* TiMoCu2 [P4mm]: PBEsol density 8.245 g/cm^3, average nearest-neighbor distance 2.587 angstrom, lattice parameter along the a axis 3.142 angstrom, c 5.528 angstrom, ⟨dNN⟩ (Mo site, 10-fold coordination) 2.667 angstrom
* Nb2AlC [P63/mmc], cell parameters taken from V2AlC: PBEsol basal-plane resistivity due to electron-phonon scattering at 300 K 5.671 μΩ-cm, 300 K lattice-scattering resistivity along c 39.18 μΩ-cm, total EPC strength λ 0.234, electron MFP at 300 K 16.15 nm; vs experiment: unstrained Nb2AlC (211 MAX phase, P63/mmc): resistivity = 39 μΩ cm (300 K); unstrained Nb2AlC (MAX phase): resistivity = 39 μΩ cm (300 K, residual resistivity ratio 2.8)
* wurtzite AlN [P63mc], +3% uniaxial strain along [1-100], other dimensions held: PBEsol average electron effective mass 0.28 m0
* Rb [Im-3m], +2.4% biaxial strain in the (111) plane, other dimensions held: vdW-DF-cx average DOS within approximately ±0.2 eV of the Fermi level 0.750 states/eV per atom, ⟨vF⟩ 8.295 10⁵ m/s, direction-averaged ωp 4.342 eV, in-plane Drude plasma frequency 4.347 eV, c-axis Drude plasma frequency 4.333 eV, mean ρ0 × λ over crystal directions 22.66 10⁻¹⁶ Ω m²; vs experiment: unstrained Rb (Im-3m): plasma energy = 3.65 eV (from optical plasma edge, core polarisation neglected)
* rutile hafnium oxide: PBE harmonic average of the effective mass of holes over crystal directions 2.023 m0
* TaNbC [P3m1]: r2SCAN average DOS within approximately ±0.2 eV of the Fermi level 0.244 states/eV per atom, ⟨vF⟩ 4.094 10⁵ m/s, Voigt–Reuss–Hill shear modulus 131.4 GPa, E_VRH 336.0 GPa, c11 461.2 GPa, c12 161.0 GPa
* Sc2AgRh [P4/mmm]: PBEsol average volume per atom 17.7 Å^3/atom
* cubic SrF2 [Fm-3m]: PBEsol (remark: doubtful) density 4.349 g/cm^3; vs experiment: density = 4.2 g/cm³
* body-centered cubic lithium, biaxially strained by -3% in the (001) plane: optB88-vdW average DOS within approximately ±0.2 eV of the Fermi level 0.489 states/eV per atom, ⟨vF⟩ 8.200 10⁵ m/s, direction-averaged ωp 6.721 eV, in-plane Drude plasma frequency 6.735 eV, c-axis Drude plasma frequency 6.694 eV, mean ρ0 × λ over crystal directions 9.324 10⁻¹⁶ Ω m²; vs experiment: unstrained Li (Im-3m): plasma energy = 6.4 eV (by fitting optical data), plasma energy = 6.4 eV (Drude fit to optical data)
* BaMg2Sb2 [P-3m1], biaxially strained by -1.6% in the (0001) plane: PBE+D3 average volume per atom 31.5 Å^3/atom; vs experiment: unstrained BaMg2Sb2 (P-3m1): volume = 31.92 Å³/atom (diffraction)
* ordered W0.5Mo0.5Ge2 [P4/mmm]: PBEsol calculated band gap 0.00 eV
* beta1-Cu3Al: LDA (VWN) average DOS within approximately ±0.2 eV of the Fermi level 0.263 states/eV per atom, ⟨vF⟩ 11.94 10⁵ m/s
* BeCdZnTe3 [P3m1]: LDA average electron effective mass 0.10 m0
* TaNbN [P3m1]: PBEsol K0 270 GPa
* B2PSb [P-4m2], pressurized to 2 GPa: rSCAN average volume per atom 14.3 Å^3/atom
* RhCuAl [F-43m]: r2SCAN average DOS within approximately ±0.2 eV of the Fermi level 0.428 states/eV per atom, ⟨vF⟩ 6.078 10⁵ m/s, Voigt–Reuss–Hill shear modulus 5.24 GPa, E_VRH 15.54 GPa, c11 159.9 GPa, c12 144.6 GPa